In the lab, ZrSiO4 (I41/amd) shows a highest zone-centre phonon of 1008 cm⁻¹ (zircon, tetragonal, Raman spectroscopy). We ran PET-OMAD-S (machine-learned potential) on zircon (ZrSiO4) (remark: without LO-TO splitting) and found that its top optical phonon is 986 cm-1.
We ran PET-OMAD-S (machine-learned potential) on AlRu2Mo (Fm-3m) and found that its bulk modulus is 252 GPa.